Simulation summary

Within DFT (PBEsol), ordered PbS0.25Se0.5Te0.25 (P4/mmm, #123) (+1% equibiaxial strain in (001)) is found to have a volume of 29.6 Å³ per atom. Within DFT (PBEsol), chalcopyrite zinc silicon arsenide is found to have a volume of 21.3 Å³ per atom. bismuthinite (Bi2S3) (Pnma) (-0.75% biaxial strain in the (100) plane) was studied in rVV10, where its volume equals 25.8 Å³ per atom. Measurements on unstrained Bi2S3 (Pnma) find a volume of 25.36 Å³/atom (diffraction). BaSrPdGa (R3m) was studied in hybrid DFT (HSE06), where its volume equals 37.1 Å³ per atom.